{"compound": "Sc8ZrN6", "space_group": "R-3, #148", "system": "under an applied pressure of 4.5 GPa", "method": "GGA-PBEsol", "atomic volume [Å³/atom]": 13.5}
{"compound": "rock salt indium monotelluride", "system": "-2% uniaxial strain parallel to [110]", "method": "r²SCAN+D3(BJ)", "atomic volume [Å³/atom]": 29.1, "experimental value": "unstrained InTe (Fm-3m): volume = 29.22 Å³/atom (diffraction)"}
{"compound": "Mg3Cd3S4Se2", "space_group": "P3m1", "system": "-3% biaxial strain in the (0001) plane", "method": "HSE06", "atomic volume [Å³/atom]": 24.4}
{"compound": "V3Nb2Al", "space_group": "P4/mmm, #123", "method": "r²SCAN", "atomic volume [Å³/atom]": 15.3}
{"compound": "TaAs (tantalum arsenide)", "space_group": "I41md, #109", "method": "HISS", "atomic volume [Å³/atom]": 17.0}
{"compound": "C10H4N2S2", "space_group": "P21/c, #14", "system": "under biaxial strain of +2% in the (010) plane", "method": "HSE06+D3(BJ)", "atomic volume [Å³/atom]": 12.6, "experimental value": "unstrained C10H4N2S2 (P21/c): volume = 12.86 Å³/atom (293 K, diffraction)"}
{"compound": "Nb2SnS6", "space_group": "C2/m, #12", "method": "rVV10", "atomic volume [Å³/atom]": 21.9}
{"compound": "MgScTi4Ni6", "space_group": "I4/mmm, #139", "method": "MACE-MPA-0 (machine-learned potential)", "atomic volume [Å³/atom]": 14.3}
{"compound": "MoCu3RuNi3", "space_group": "Cm, #8", "method": "GGA-PBEsol", "atomic volume [Å³/atom]": 11.8}
{"compound": "Ca3Sc2ZrO9", "space_group": "P-3m1, #164", "method": "r²SCAN", "atomic volume [Å³/atom]": 13.8}
{"compound": "TiRu6Ge6", "space_group": "P6/mmm", "method": "PET-OMat-S (machine-learned potential)", "atomic volume [Å³/atom]": 15.5}
{"compound": "delafossite PtCoO2", "method": "LDA", "atomic volume [Å³/atom]": 9.8}
{"compound": "Mn5Co3PtNi", "space_group": "P4mm, #99", "method": "GGA-PBEsol", "atomic volume [Å³/atom]": 12.0}
{"compound": "ilmenite-type magnesium metagermanate", "space_group": "R-3, #148", "system": "+0.5% uniaxial strain parallel to [0001]", "method": "PET-OMAD-S (machine-learned potential)", "atomic volume [Å³/atom]": 9.8, "experimental value": "unstrained MgGeO3 (R-3): volume = 9.67 Å³/atom (diffraction)"}
{"compound": "K2PdS2", "space_group": "Immm, #71", "method": "LDA", "atomic volume [Å³/atom]": 22.3}
{"compound": "MnAl6", "space_group": "Cmcm, #63", "system": "-0.75% uniaxial strain parallel to [001]", "method": "r²SCAN", "atomic volume [Å³/atom]": 14.9}